Computed values

We ran DFT-r2SCAN on ZnInAlO4 (Cmcm) and found that its D_calc is 5.59 g/cm³, its energy above the convex hull of competing phases is 92 meV atom⁻¹ and its atomisation energy per atom is 4.93 eV atom⁻¹.
When tetragonal YFe₂B₂ (I4/mmm, tetragonal) is calculated with DFT-r2SCAN, the D_calc is 6.19 g/cm³, the energy above the convex hull of competing phases is 48 meV atom⁻¹, the atomisation energy per atom is 5.51 eV atom⁻¹ and the DOS(E_F) is 0.33 per eV per atom.
When cristobalite-type BPO₄ (I4̄, tetragonal) is calculated with DFT-r2SCAN (remark: with a line 85% as strong at 925 cm⁻¹), the frequency of the strongest IR mode between 770 and 1250 cm⁻¹ is 1078 cm^-1.
When the (321) facet of tetragonal Tl₂CdSnTe₄ (I4̄2m, tetragonal) is calculated with DFT-r2SCAN, the surface energy γ is 0.25 J/m2.
When HgFe2O4 (Fd-3m) is calculated with r2SCAN+U, the total magnetic moment per atom is 0.00 μ_B/atom.
When clinopyroxene MgGeO₃ is calculated with DFT-r2SCAN, the G is 74 GPa and the elastic modulus (E) is 186 GPa.
We ran DFT-r2SCAN on cubic CoSnSi (F4̄3m, cubic) and found that its formation energy is 0.01 eV atom⁻¹.
When cubic Mn₃ZnN (Pm3̄m, cubic) is calculated with DFT-PBEsol, the D_calc is 7.67 g/cm³, the energy above the convex hull of competing phases is 6 meV atom⁻¹ and the DOS(E_F) is 0.68 per eV per atom.
When rhombohedral HfTi₃C₄ (R3̄m, rhombohedral) is calculated with DFT-r2SCAN, the G is 189 GPa and the elastic modulus (E) is 455 GPa.
We ran phonons at Γ and the response to a field (r2SCAN+rVV10) on InSe2 (C2/m) and found that its AMSET input static dielectric constant ε_0 is 14.2 and its effective polar optical phonon energy ħω_po is 23 meV.
When PdZn2 (Cmm2) is calculated with r2SCAN, from the optical spectrum, the Drude plasma energy ħω_p is 3.61 eV.
When trigonal CaTiTeO₆ (P312, trigonal) is calculated with DFT-r2SCAN, the D_calc is 4.48 g/cm³, the energy above the convex hull of competing phases is -26 meV atom⁻¹ and the atomisation energy per atom is 5.34 eV atom⁻¹.
We ran r2SCAN+rVV10 on the (011) facet of monoclinic Li₃SbO₄ (P2/c, monoclinic) and found that its surface energy γ is 1.17 J/m2.
When ZnInGaO4 (R3m) is calculated with DFT-HSE06, the cell volume per atom is 11.7 Å3/atom.
We ran r2SCAN+U on spinel Ni₂GeO₄ and found that its position of the strongest IR band is 656 cm^-1, its maximum IR mode intensity is 1980 km/mol per formula unit, its volume-normalized sum of all IR mode intensities is 57.16 km/mol per Å³, its fraction of the total IR intensity in the strongest line is 50 % and its highest Γ-point phonon frequency without LO–TO splitting is 755 cm^-1.
When AlCrW2O8 (Cm) (temperature: 300) is calculated with DFT-HSE06, the four-phonon scattering rate normalized to the total rate for heat-carrying phonons at 300 K (BTE at the HSE06 level) is 2.2 % and the phonon mean-free-path at a normalised accumulated thermal conductivity of 0.5 at 300 K (Peierls–Boltzmann equation, HSE06) is 78.9 nm.
We ran DFT-r2SCAN on the (211) facet of antiperovskite Co₃InN and found that its surface energy γ is 1.64 J/m2.
We ran DFT-r2SCAN on CaIrB (Pnma) and found that its formation energy is -0.51 eV atom⁻¹.
We ran DFT-r2SCAN on tetragonal Fe₂GeSi (P4/mmm, tetragonal) and found that its rms electron velocity at the Fermi level is 7.48 10⁵ m/s, its ħω_p,a is 3.79 eV, its plasma frequency for light polarized along b is 3.79 eV and its plasma frequency for light polarized along c is 3.68 eV.
We ran DFT-r2SCAN on SrMgIn3 (I-4m2) and found that its bulk modulus B_0 is 42 GPa.
When hexagonal Ir₂Si₃ (P6₃/mmc, hexagonal) is calculated with DFT-r2SCAN, the transport spin polarization (negative if minority spins dominate) is 0.00 %, the ω_p,min over all directions is 4.34 eV, the largest principal value of the plasma frequency tensor is 6.48 eV, the ρλ product is 12.3 10⁻¹⁶ Ω m², the best-axis resistivity scaling figure of merit ρ_0 × λ is 10.2 10⁻¹⁶ Ω m² and the ρλ along the worst axis is 21.4 10⁻¹⁶ Ω m².
When ScInTe3 (Pnma) is calculated with DFT-r2SCAN, the total magnetic moment per atom is 0.00 μ_B/atom.
We ran an independent-particle absorption spectrum (r2SCAN, shifted to HSE06's gap) on CdAlSbTe (R3m) and found that its calculated absorption onset relative to the band gap is 0.09 eV, its birefringence at a wavelength of 589 nm is 0.042 and its RI at 589 nm is 3.40.
When orthorhombic PrPdSn (Pnma, orthorhombic) is calculated with r2SCAN, with independent particles, the 193 nm k value of the film is 1.88, the Re(ñ) of the film at 193 nm is 1.47 and the layer thickness d (OD = 3, λ = 193 nm) is 58 nm.
We ran HSE06 with independent particles, at long wavelengths on cubic MgCr₂Se₄ (Fd3̄m, cubic) and found that its long-wavelength birefringence in the independent-particle approximation with HSE06 bands is 0.000 and its long-wavelength refractive index (HSE06-IPA) is 2.74.
When cubic Sr₆ZrO₈ (Fm3̄m, cubic) is calculated with r2SCAN with the gap of HSE06, with independent particles, the largest principal refractive index in the long-wavelength limit is 1.81 and the single-oscillator energy E_0 is 9.8 eV.
We ran DFT-r2SCAN on HfMoP (P-62m) and found that its D_calc is 10.83 g/cm³, its energy above the convex hull of competing phases is -76 meV atom⁻¹, its atomisation energy per atom is 6.16 eV atom⁻¹ and its DOS(E_F) is 0.33 per eV per atom.
When the (110) facet of tetragonal CuGaSiSe₄ (I4̄, tetragonal) is calculated with DFT-r2SCAN, the surface energy γ is 0.47 J/m2.
When monoclinic Li₂Zn₃Ti₆O₁₆ (P2₁, monoclinic) is calculated with DFT-HSE06, the cell volume per atom is 10.8 Å3/atom.
When ilmenite-type CaPbO₃ is calculated with r2SCAN+U, the bulk modulus B_0 is 117 GPa.
When ε-Ti2N (P42/mnm) (no spin) is calculated with DFT-r2SCAN, the cell volume per atom is 12.3 Å3/atom. As measured, Ti2N (P42/mnm) has a volume of 12.37 Å³/atom (diffraction).
When orthorhombic Y₄CuTe₃ (Cmmm, orthorhombic) is calculated with Boltzmann equation in the hybrid HSE06, the fractional contribution of the wave-like channel to κ_ph at T = 300 K (BTE, HSE06 force constants) is 4.58 % and the avg. phonon linewidth/frequency (300 K, BTE, HSE06) is 1.16 %.